Computed values

Task: estimate the DD-RSH-CAM with spin-orbit coupling result for chalcopyrite ZnSiAs₂.
Answer: calculated band gap 1.68 eV
In experiments on ZnSiAs2 (I-42d), the band gap is 1.7 eV (chalcopyrite, 300 K, direct).

Q: What does HSE06+D3 give for HgIBr (Cmc21)?
A: The calculated least direct gap is 3.05 eV, the density is 6.49 g/cm³ and the energy above competing phases is 12 meV/atom.
When HgIBr (alloy, Cmc21) is measured, the band gap is 2.7 eV (approximate absorption edge from UV-vis diffuse reflectance).